Calculated properties

HSE06 run on CoBa2N2(001) surface in I4/mmm, #139, 6.3 Å thin film finished: maximum local spin moment = 0.933 μB
HISS run on NbSc2LiO6 in R3, #146, W_{Nb}, 1/4 substitution (remark: doubtful: differences from other cells or methods may come from unequal k-meshes, smearings or other settings) finished: maximum local spin moment = 0.479 μB
r²SCAN+rVV10 run on Co2Ge3O8(100) surface in C2/m, #12, 4.8 Å thin film finished: maximum local spin moment = 2.461 μB
r²SCAN+rVV10 run on K3Ta2FeO9 in P-3m1 finished: maximum local spin moment = 2.367 μB
LDA+U run on Li3SbNi2O6 in C2/m finished: maximum local spin moment = 1.668 μB [measured: ordered moment 1.62 μB (for Ni, low-temperature neutron powder diffraction)]
HSE06 run on MnKCsCl4Br2 in I-4m2, #119 finished: maximum local spin moment = 3.326 μB
HSE06 run on BaSi2 in Pnma, #62, Mo_{Si} (site 1 of 3), 1/16 substitution finished: maximum local spin moment = 1.498 μB
PBEsol run on NdP in Fm-3m, (001) surface, 8.7 Å film finished: maximum local spin moment = 3.069 μB
PBEsol run on BaNiF4 in Cmc21, (010) surface, 7.2 Å film finished: maximum local spin moment = 1.628 μB
HSE06 run on Sr2RuCuO6 in I4/m, (100) surface, 7.9 Å film finished: maximum local spin moment = 0.729 μB
vdW-DF-C09 run on Ba2PoMnO6(110) surface in Fm-3m, #225, 8.7 Å thin film (remark: not the ground state) finished: maximum local spin moment = 3.647 μB
HSE06 run on GdLiO2(001) surface in Pnma, #62, 7.9 Å thin film finished: maximum local spin moment = 6.851 μB
rVV10 run on NpSeO5 in P21/m finished: maximum local spin moment = 0.800 μB
BEEF-vdW run on HCuTlSeO5 in P2_1/m, #11 (remark: not the ground state) finished: maximum local spin moment = 0.618 μB
r²SCAN run on EuI2 in P21/c finished: maximum local spin moment = 6.611 μB
r²SCAN+rVV10 run on Cr3InMg2S8 in R-3m, #166 (remark: not the ground state) finished: maximum local spin moment = 2.908 μB
LDA run on Ga2V2O7 in C2/m, (010) surface, 8.5 Å film finished: maximum local spin moment = 0.896 μB
PBEsol run on SrGd2Al2O7 in I4/mmm finished: maximum local spin moment = 6.852 μB
r²SCAN run on IrFr4O4 in C2/m, #12 (remark: not the ground state) finished: maximum local spin moment = 1.674 μB
LDA+U run on MnBaS2O8 in P321, #150 finished: maximum local spin moment = 4.638 μB
r²SCAN run on UNCl in P4/nmm finished: maximum local spin moment = 1.979 μB
LDA run on VP2S6 in R3, #146 finished: maximum local spin moment = 1.074 μB
HSE06 run on Cs2VCl4Br2 in I4/mmm finished: maximum local spin moment = 1.057 μB
HLE16 run on VSe in Cmcm, #63 finished: maximum local spin moment = 2.929 μB